Calculated properties

Formula	Space group	Case	Functional	Remark	Result	measured
quartz (silicon(IV) oxide)	#152	-	PBE0@PBE	-	computed lowest direct band-gap energy E_dir 8.744 eV	SiO2 (P42/mnm): optical gap = 8.75 eV (single crystal, 290 K, optical absorption threshold)
PtSe₂Cl₆	#2	-	r²SCANh	-	computed lowest direct band-gap energy E_dir 2.487 eV	-
Ti₃ZrHf₂N₆	#12	-	HSE06	-	density of states N(E) averaged over approximately E_F ± 0.4 eV 0.316 states/eV per atom; max. Γ phonon freq. (computed cell) 556.4 cm^-1; formation energy referenced to the R-3m phases of HfTiN₂ and ZrTiN₂ -0.559 meV/atom	-
Au₄Ru₄Mo₃Ta	#44	-	r2SCAN	doubtful: the cell and its end members may not have kept one structure	formation energy referenced to the I4mm phases of TaRuAu and MoRuAu 5.514 meV/atom	-
NaICl₂	#15	(001) plane strained biaxially by +2%	PBE0	-	computed bandgap energy 3.4 eV	-
GaScN₂	#166	-	optB86b-vdW	-	computed bandgap energy 1.4 eV	-
vanadium(II) sulfide	#62	-	HISS	-	V/N 13 Å³/atom	volume = 14.11 Å³/atom (diffraction)
SnAlPd	#216	-	HSE06	-	B_0 107 GPa	-
hcp Ru	P63/mmc	+2% uniaxial strain along [1-100], other dimensions held	PET-MAD-S 1.6 (machine-learned potential)	-	energy difference ΔE with respect to the unstrained lattice 7.441 meV/atom; uniaxial stress (tension positive) 8.740 GPa	-
PdCuSc₂	#225	with the lattice vectors of Sc₂PtPd	LDA	-	computed bandgap energy 0.0 eV	-
CuGa3P2Te2	P-4m2	-	WC	doubtful: the gap is so narrow that the bands may be inverted	harmonic mean of the directional hole effective masses 0.122 mₑ	-
CaTlInCl4	Cm	-	r2SCAN	-	harmonic mean of the directional hole effective masses 2.302 mₑ; max. Γ phonon freq. (computed cell) 243.6 cm^-1	-
CoSc₄	#87	-	PBEsol	-	V/N 20 Å³/atom	-
MgCd2S3	P3m1	-	HISS	-	computed lowest direct band-gap energy E_dir 2.997 eV	-
InScN₂	#51	-	PBEsol	-	V/N 14 Å³/atom	-
SnCdNaTlS₄	#82	-	r2SCAN	-	harmonic mean of the directional hole effective masses 1.984 mₑ	-
W2RuAg	Cmmm	-	HISS	-	computed bandgap energy 0.0 eV	-
Mg₂Sr₂BaAs₄	#12	-	HSE06	-	formation energy referenced to the C2/m phases of Ba₃Mg₂As₄ and Sr₃Mg₂As₄ 25.36 meV/atom	-
Cs₂TeF₄Cl₂	#139	-	PBEsol	doubtful	effective mass of electrons 1.78 mₑ	-
ZrTeS₄	#10	-	r²SCAN+D3(BJ)	doubtful	effective mass of electrons 0.29 mₑ	-
CdMgSe₂	#123	-	r2SCAN	-	wavenumber of the lowest-lying optical phonon at the Brillouin zone centre (negative if imaginary) 57.93 cm^-1	-
Al₂GaN₃	#119	+2.4% axial strain in the [100] direction	HSE06	-	computed lowest direct band-gap energy E_dir 4.431 eV	Al2GaN3 (alloy, P63mc): band gap = 4.87 eV (film, optical transmittance and reflectance)
CaLi₂GeSe₂S₂	#42	-	AM05	-	V/N 21 Å³/atom	-
Sc₄SbTe₄	#12	-3% axial strain in the [001] direction	r2SCAN	-	wavenumber of the lowest-lying optical phonon at the Brillouin zone centre (negative if imaginary) 66.22 cm^-1	-